DFT results

KInSe2 (C2/c) | PBE0 | volume 32.5 Å³ per atom; vs experiment: volume = 31.17 Å³/atom (diffraction)
fcc Cs | HSE06+D3 | volume 109.2 Å³ per atom; vs experiment: Cs (Im-3m): volume = 110.45 Å³/atom (5 K, diffraction)